## AlCuS2 [Pmc2_1, no. 26]
r2SCAN+rVV10 results
cell volume per atom: 18.2 Å^3/atom
experiment: AlCuS2 (I-42d): volume 18.38 Å³/atom (diffraction)

## Ge7SiO16 [Cmmm, no. 65]
r2SCAN+rVV10 results
K_0: 266 GPa

## SnZn3PN5 [P2_1, no. 4]
r2SCAN+rVV10 results
E_f: -0.42 eV/atom

## CuSi2O5 [P-1, no. 2]
r2SCAN+U+rVV10 results
modulus of rigidity (G): 27 GPa
elastic modulus: 63 GPa

## ScCsO2 [Pna2_1, no. 33]
DFT (r2SCAN) results
cell volume per atom: 21.0 Å^3/atom

## Hf5C3N2 [R-3m], (10-110) surface
DFT (r2SCAN) results
r²SCAN adsorption energy of H: -0.11 eV

## BaHf6N8 [P2/c]
r2SCAN+rVV10 results
calculated E_g: 0.00 eV

## Bi2TeF4 [Cm]
r2SCAN+D4 results
E_f: -1.93 eV/atom

## TlLi2CsSiO4 [Ima2, no. 46]
DFT (PBEsol) results
cell volume per atom: 14.5 Å^3/atom

## Ca2Cs2SbAs [Pmma, no. 51]
hybrid DFT (HSE06) results
calculated E_g: 2.14 eV

## Ba6Bi5AuCl30 [P-1]
HSEsol results
cell volume per atom: 32.2 Å^3/atom

## Ga2Mn2C [P6_3/mmc, no. 194]
DFT (r2SCAN) results
cell volume per atom: 12.6 Å^3/atom

## ZrAsN [Cmcm, no. 63]
DFT (r2SCAN) results
cell volume per atom: 18.8 Å^3/atom

## MgSeO3 [Pnma, no. 62]
DFT (r2SCAN) results
E_f: -1.75 eV/atom
experiment: MgSeO3 (phase not stated): formation enthalpy -899.75 kJ/mol, or -1.8651 eV/atom (298 K)

## Au3LuO6 [C2/m, no. 12]
DD-r2SCANH with spin-orbit coupling results
smallest vertical gap relative to the band gap E_g, both from DD-r2SCANH: 0.05 eV

## CdMgBi2CaI2Br10 [C2, no. 5], substitutional Pb on the Bi site
the study of a defect (r2SCAN+rVV10, against HSE06's band edges, with one trapped carrier's self-interaction removed) results
mid-gap defect formation energy in the most favourable chemical-potential limit: 0.78 eV

## Ga3IrNi2 [Cmmm, no. 65]
DFT (r2SCAN) results
net spin moment: 0.00 μ_B/atom

## FeCaO3 [Pnma, no. 62]
r2SCAN+U results
modulus of rigidity (G): 84 GPa
elastic modulus: 218 GPa

## SnGaNaP2 [R3m, no. 160]
the RPA on parting layers (on PBEsol's orbitals, with r2SCAN+rVV10's spacing and relaxation) results
RPA exfoliation energy: 74.7 meV/Å²

## Y2AlSi2 [Immm]
DFT (r2SCAN) results
modulus of rigidity (G): 63 GPa
elastic modulus: 155 GPa

## LaBi10AuTa4O28 [P1], (001) surface
DFT (r2SCAN) results
γ_surf: 0.59 J/m^2

## GaCsSe3 [R-3, no. 148]
r2SCAN+rVV10 results
theoretical density: 4.40 g/cc
energy relative to competing phases: 59 meV/atom
atomisation energy per atom: 3.27 eV/atom

## TlYTeSe [P21/m]
hybrid DFT (HSE06) results
calculated minimum direct band gap: 1.93 eV
calculated band gap with SOC: 1.65 eV

## Nb2Ga2Sr3BaO12 [P4_2/mcm, no. 132]
DFT (r2SCAN) results
E_f: -2.96 eV/atom

## β-V2N [P-31m], (10-10) surface
DFT (r2SCAN) results
E_vac − E_F: 3.37 eV

## Al3Cd2Ag4 [R3m, no. 160]
DFT (PBEsol) results
modulus of rigidity (G): 38 GPa
elastic modulus: 102 GPa

## Mg2CdSb2 [Ibca], temperature: 300, doping: 20
a constant relaxation time in r2SCAN with spin-orbit coupling results
CRTA Seebeck coefficient α at an n-type carrier density of 10²⁰ cm⁻³ and 300 K: -61 uV/K
CRTA Seebeck coefficient α at a p-type carrier density of 10²⁰ cm⁻³ and 300 K: 110 uV/K

## SnMgCu2Te4 [I-4, no. 82]
DFT (r2SCAN) results
theoretical density: 5.41 g/cc
energy relative to competing phases: 26 meV/atom
atomisation energy per atom: 3.11 eV/atom

## HfCr2O8 [P-3m1, no. 164]
r2SCAN+rVV10 results
cell volume per atom: 13.7 Å^3/atom

## SnCoSc [F-43m, no. 216]
DFT (r2SCAN) results
E_f: -0.37 eV/atom

## Mg11Al2O2(NH)2(CN2)9Cl2 [P-3m1]
DD-RSH-CAM results
calculated band gap energy E_g from DD-RSH-CAM: 2.29 eV

## Ga2CdSe4 [C222_1, no. 20]
r2SCAN+rVV10 results
E_f: -0.68 eV/atom